DFT results

At the r²SCAN level, SrCu2(BO3)2 (I-42m) shows a magnetic moment of 0.00 Bohr magnetons per atom. According to r²SCAN, NbCoAl (Cmcm) has an E_f of -0.37 eV per atom. At the GGA-PBE level, LiBaInP2 (P3m1) shows an E_f of -0.75 eV per atom. In the lab, TaC (Fm-3m) shows a volume of 11.04 Å³/atom (diffraction). At the r²SCAN level, rock-salt tantalum carbide (Fm3̄m) shows a mean atomic volume of 11.1 Å³/atom.